Computed values

formula	space group	system	theory	remark	work function [eV]	measured
B2 CoFe (110) surface	-	7.9-Å-thick slab	GGA-PBEsol	-	5.0	-
Rh$_{3}$Te$_{4}$ (001) surface	C2/m	17.8-Å-thick slab	AM05	-	4.6	-
C	R-3m	sheet, thickness of 4 layers	optB86b-vdW	doubtful	4.4	C (P63/mmc): work function = 4.8 eV (film, 7 layers, Kelvin probe force microscopy in ultra-high vacuum)
L10 PdZn (101) surface	-	13.3-Å-thick slab	r²SCAN	-	4.6	-
MoNi	-	(110) film, approximately 11 Å thick, {100} in cubic notation	GGA-PBEsol	-	4.4	-
ordered Zr$_{0.5}$Ti$_{0.5}$PtSi (100) surface	Pmn2$_{1}$	3.9-Å-thick slab	LDA	-	4.4	-
SrB$_{6}$ (110) surface	Pm-3m	8.9-Å-thick slab	SCAN	-	5.0	SrB6 (Pm-3m): work function = 2.67 eV (Richardson constant 0.14 A/cm2K2)
TiPdSi$_{2}$ (100) surface	Pmn2$_{1}$	7.8-Å-thick slab	PW91	-	4.5	-